{"formula": "Al3Eu2Ga", "sg": "R-3m, #166", "case": "(0001) in-plane biaxial strain of -2.25%", "xc": "MACE-MPA-0 (machine-learned potential)", "cell volume per atom [Å3/atom]": 21}
{"formula": "PtSe4Ti", "sg": "P2/m, #10", "case": "pressurized to 8 GPa", "xc": "r2SCAN+D3(BJ)", "lattice parameter a [Å]": 5.398, "lattice parameter b [Å]": 3.576, "lattice constant c [Å]": 5.927, "density [g/cm³]": 8.115, "nearest-neighbor distance averaged over all atoms [Å]": 2.501}
{"formula": "Ag2S", "sg": "Pn-3m, #224", "xc": "PBE+D3", "remark": "doubtful", "bulk elastic modulus [GPa]": 55}
{"formula": "B2 AlCo", "sg": "Pm-3m, #221", "observed": "Young's modulus = 300 GPa", "xc": "GGA-PBEsol", "D(E) averaged from about 0.2 eV below to about 0.2 eV above EF [states/eV per atom]": 0.400, "average electron speed at the Fermi level [10⁵ m/s]": 2.930, "arithmetic mean of the Voigt and Reuss shear moduli [GPa]": 119.8, "E_Hill [GPa]": 298.6, "single-crystal elastic constant C11 [GPa]": 304.6, "single-crystal elastic constant C12 [GPa]": 141.2}
{"formula": "rock-salt InSb", "sg": "Fm-3m", "case": "+1.5% biaxial strain in the (001) plane", "observed": "unstrained InSb (F-43m): volume = 34.12 Å³/atom (diffraction)", "xc": "SevenNet-l3i5 (machine-learned potential)", "cell volume per atom [Å3/atom]": 30}
{"formula": "AlIn2N6Sc2Y", "sg": "Cm, #8", "xc": "PET-OMat-S (machine-learned potential)", "cell volume per atom [Å3/atom]": 15}
{"formula": "Cd2Mg2Se3Te", "sg": "Cm, #8", "case": "(001) in-plane biaxial strain of -1.2%", "xc": "GGA-PBE", "energy relative to the unstrained structure [meV atom⁻¹]": 1.478, "average in-plane stress (tensile positive) [GPa]": -0.637}
{"formula": "AuPd2Sn", "sg": "Ama2, #40", "xc": "GGA-PBEsol", "D(E) averaged from about 0.2 eV below to about 0.2 eV above EF [states/eV per atom]": 0.479}
{"formula": "SSe3Zr2", "sg": "Cm, #8", "case": "(100) plane strained biaxially by +1%, remaining dimensions unchanged", "xc": "PBE+D3(BJ)", "remark": "doubtful: the gap is so narrow that the bands may be inverted", "harmonic mean of the directional hole effective masses [m₀]": 0.410}
{"formula": "AlN4Sc3", "sg": "P4/mmm, #123", "xc": "HSEsol", "computed Eg (direct) [eV]": 1.021}
{"formula": "HfO6Pb2Ti", "sg": "I4/m, #87", "xc": "GGA-PBE", "remark": "doubtful", "effective mass of electrons [m₀]": 0.90}
{"formula": "GaInO3", "sg": "R32, #155", "case": "(0001) in-plane biaxial strain of +2.4%", "xc": "GGA-PBE", "remark": "doubtful", "harmonic mean of the directional hole effective masses [m₀]": 3.102, "energy relative to the unstrained structure [meV atom⁻¹]": 13.72}
{"formula": "Y2AuNiO6", "sg": "P21/c", "xc": "PBE+U", "heat of formation [eV atom⁻¹]": -2.3}
{"formula": "GeSi3", "sg": "Fmm2", "case": "-1.5% uniaxial strain along [001]", "observed": "Si0.75Ge0.25 (diamond-type random alloy, Fd-3m): highest zone-centre phonon = 502 cm⁻¹ (film, 300 K, Raman scattering)", "xc": "SevenNet-l3i5 (machine-learned potential)", "remark": "without LO-TO splitting", "highest-frequency Γ mode without LO–TO splitting [cm^-1]": 431}
{"formula": "In4AsSb3", "sg": "P-4m2", "xc": "LDA", "heat of formation [eV atom⁻¹]": -0.1}
{"formula": "GeO6Si2", "sg": "C2, #5", "xc": "GGA-PBEsol", "density [g/cm³]": 3.183, "nearest-neighbor distance averaged over all atoms [Å]": 1.635, "lattice parameter a [Å]": 8.657, "lattice parameter b [Å]": 4.924, "lattice constant c [Å]": 5.502, "β angle of the conventional unit cell [degrees]": 90.66}
{"formula": "InGaAlN3", "sg": "Cm", "case": "+2% uniaxial strain along [100]", "xc": "SevenNet-0 (machine-learned potential)", "cell volume per atom [Å3/atom]": 13}
{"formula": "CGePb2", "sg": "R3m, #160", "xc": "PET-OMat-S (machine-learned potential)", "arithmetic mean of the Voigt and Reuss shear moduli [GPa]": 16.14, "E_Hill [GPa]": 43.27, "single-crystal elastic constant C11 [GPa]": 63.23, "single-crystal elastic constant C12 [GPa]": 32.79, "single-crystal elastic constant C13 [GPa]": 36.20, "single-crystal elastic constant C33 [GPa]": 72.03}
{"formula": "CoNi", "sg": "R-3m, #166", "xc": "MACE-MPA-0 (machine-learned potential)", "cell volume per atom [Å3/atom]": 11}
{"formula": "MnFePd3Ni3", "sg": "P4mm", "case": "-1.5% biaxial strain in the (001) plane, other dimensions held", "xc": "GGA-PBEsol", "magnetic moment per atom [Bohr magnetons per atom]": 1.2}
{"formula": "Pb3HfNb2O9", "sg": "Cmmm", "case": "-3% biaxial strain in the (001) plane", "xc": "r²SCAN", "computed energy band gap [eV]": 0.0}
{"formula": "Ga5N6Y", "sg": "Cm, #8", "xc": "GGA-PBE", "remark": "doubtful: it includes the strain energy of another functional's geometry", "heat of formation [eV atom⁻¹]": -0.5}
{"formula": "AlGaIn4P6", "sg": "Cm, #8", "case": "uniaxially strained by -1.5% along [100]", "xc": "GGA-PBEsol", "lattice parameter a [Å]": 17.42, "lattice parameter b [Å]": 4.071, "lattice constant c [Å]": 8.138, "density [g/cm³]": 4.385, "nearest-neighbor distance averaged over all atoms [Å]": 2.454, "shortest center-to-vertex distance in the P coordination polyhedron [Å]": 2.387}
{"formula": "HfLaNO2", "sg": "Pmma, #51", "xc": "GGA-PBE", "cell volume per atom [Å3/atom]": 14}
{"formula": "AuIn2SbSn2", "sg": "R3m, #160", "case": "(0001) in-plane biaxial strain of +1.2%", "xc": "r²SCAN", "D(E) averaged from about 0.2 eV below to about 0.2 eV above EF [states/eV per atom]": 0.405, "average in-plane stress (tensile positive) [GPa]": 0.763}
{"formula": "AuCs2I6Sb", "sg": "P4/mmm, #123", "xc": "MACE-MPA-0 (machine-learned potential)", "frequency of the lowest Γ-point optical mode (negative values denote imaginary frequencies) [cm^-1]": 15.74}
{"formula": "SSeZr", "sg": "P-3m1, #164", "xc": "r2SCAN+D3(BJ)", "single-crystal elastic constant C33 [GPa]": 38.69, "single-crystal elastic constant C44 [GPa]": 10.63, "νH": 0.221}
{"formula": "Al2N5Sc2Y", "sg": "R3m, #160", "case": "pressurized to 3 GPa", "xc": "LDA", "remark": "doubtful: the gap is so narrow that the bands may be inverted", "effective mass of electrons [m₀]": 0.30}
{"formula": "MoN4Nb2Ti", "sg": "P3m1, #156", "case": "(11-20) in-plane biaxial strain of +0.5%", "xc": "optB88-vdW", "computed energy band gap [eV]": 0.0}
{"formula": "InBNAs", "sg": "R3m", "case": "on the lattice of GaBNAs", "xc": "GGA-PBEsol", "remark": "without LO-TO splitting", "highest-frequency Γ mode without LO–TO splitting [cm^-1]": 1085}
{"formula": "Hf3O8Zr", "sg": "Pmm2, #25", "xc": "PBE0@PBE", "computed energy band gap [eV]": 7.1}
{"formula": "InTe", "sg": "R3m, #160", "observed": "InTe (tetragonal TlSe-type, I4/mcm): band gap = 0.4 eV (77 K, scanning tunnelling spectroscopy)", "xc": "RPBE", "computed energy band gap [eV]": 0.3}